Calculated properties

Q: What does r²SCAN give for galenobismutite (PbBi₂S₄) (remark: it relaxed far from the starting structure)?
A: The a is 12.222 Å, the unit-cell edge length b is 4.055 Å and the cell parameter along the c axis is 14.765 Å.
Measurements on it find a = 11.79, b = 14.59, c = 4.1 Å (orthorhombic galenobismutite, Pnam, Pnam setting, X-ray diffraction, on the paper's own axes).

Task: estimate the PBEsol result for rock-salt PbSe [#225].
Answer: formation enthalpy -0.53 eV atom⁻¹
In the lab, it shows a formation enthalpy of -99.5 kJ/mol, or -0.516 eV/atom (298.15 K, recalculated from 473-573 K data, electrochemical cell).

Q: What does PBEsol give for rock-salt LiI?
A: The atomic volume is 25.7 Å^3/atom.
When it is measured, the volume is 27.00 Å³/atom (diffraction).

Q: What does LDA give for chalcopyrite-type ZnGeP₂?
A: The ε(0) is 13.8.
Experiment gives it a static permittivity of 11.48 (chalcopyrite).

Task: estimate the r2SCAN+rVV10 result for Ni₃Sn₄ [#12].
Answer: a 12.130 Å, unit-cell edge length b 4.041 Å, cell parameter along the c axis 5.182 Å and β angle 105.19 degrees
As measured, it has a = 12.214, b = 4.06, c = 5.219 Å (diffraction, on the paper's own axes).

Task: estimate the G0W0 from r2SCAN result for α-Zn₃P₂ [#137] (r²SCAN-relaxed geometry).
Answer: calculated minimum vertical gap between the valence and conduction bands 1.25 eV
As measured, Zn3P2 (P42/nmc) has a band gap of 1.5 eV (300 K, direct).

Task: estimate the PBE0 result for cubic perovskite TlMnCl₃ [#221].
Answer: polycrystalline shear modulus G 17.4 GPa, E (polycrystalline average) 44.8 GPa, polycrystalline Poisson's ratio ν 0.290, elastic tensor component C11 61.3 GPa, elastic tensor component C12 22.7 GPa and elastic tensor component C13 22.7 GPa

Task: estimate the rVV10 result for CeB₆ [#221].
Answer: bulk modulus K 175 GPa
In experiments on CeB6 (Pm-3m), the bulk modulus is 182 GPa (simple cubic hexaboride, 300 K, Brillouin scattering).

Q: What does BLYP give for CuInTe₂ [#122]?
A: The formation enthalpy is -0.35 eV atom⁻¹.
In the lab, CuInTe2 (I-42d) shows a formation enthalpy of -107.1 kJ/mol.

Task: estimate the HSE06 with spin-orbit coupling result for ordered In₀.₅Al₀.₅P [#122] (r²SCAN-relaxed geometry).
Answer: calculated minimum vertical gap between the valence and conduction bands 2.33 eV
In the lab, In0.5Al0.5P (zincblende random alloy, F-43m) shows a smallest direct gap of 2.6 eV (film, low-temperature optical absorption).

Task: estimate the HSE06+D3 result for C15 HfV₂ [#227].
Answer: TD 351 K
As measured, it has a Debye temperature of 187 K (Laves phase, calorimetric).

Task: estimate the PBE+D3 result for Ge.
Answer: longitudinal wave velocity vl 4.94 km s⁻¹, transverse acoustic velocity 3.03 km s⁻¹ and TD 347 K
When it is measured, the longitudinal speed of sound is 5400 m/s, the transverse speed of sound is 3.18 km/s (298 K, quasi-isotropic) and the Debye temperature is 375 K (0 K, from elastic constants).

Task: estimate the PBE result for Ru2VGe [Fm-3m].
Answer: spin moment at the V site 0.97 Bohr magnetons

Task: estimate the AM05 result for Cr₃B₄ [#71].
Answer: magnetic moment 0.00 μ_B/atom

Task: estimate the r2SCAN0 result for MnGeAs₂ [#122].
Answer: calculated band gap 2.60 eV

Q: What does r²SCAN give for Yb₂CdS₄ [#227]?
A: The calculated band gap is 0.00 eV.
Experimentally, it has a band gap of 2.4 eV (powder, 300 K, optical).

Task: estimate the revPBE result for chalcopyrite LiInTe₂.
Answer: formation enthalpy -0.66 eV atom⁻¹

Task: estimate the LAK result for Fe2VSn [Fm-3m].
Answer: spin moment at the Fe site 3.07 Bohr magnetons and spin moment at the V site 1.85 Bohr magnetons

Task: estimate the PBE+D3 result for CrBr3 [R-3] (remark: D3 may have made this false).
Answer: a 6.305 Å and cell parameter along the c axis 18.200 Å
Experiment gives it a = 6.302, c = 18.332 Å (rhombohedral BiI3 type, 300 K, hexagonal setting, powder diffraction).

Task: estimate the PBEsol result for FeB-type TiSi.
Answer: a 6.457 Å, unit-cell edge length b 3.620 Å and cell parameter along the c axis 4.964 Å
Experimentally, TiSi (Pnma) has a = 6.55, b = 3.64, c = 4.99 Å (published cell of synthetic TiSi, on the paper's own axes).

Q: What does LDA give for EuZnGeS₄ [#70] (remark: in its own antiferromagnetic order)?
A: The magnetic moment is 0.00 μ_B/atom.

Task: estimate the r²SCAN result for B2 NiAl [Pm-3m].
Answer: formation enthalpy -0.67 eV atom⁻¹
In experiments on it, the formation enthalpy is -121 kJ/mol.

Q: What does revTPSS give for tiemannite (HgSe)?
A: The a is 6.196 Å.
Experiment gives HgSe (F-43m) a = 6.086 Å.

Task: estimate the vdW-DF-cx result for D88 Ti₅Si₃.
Answer: magnetic moment 0.00 μ_B/atom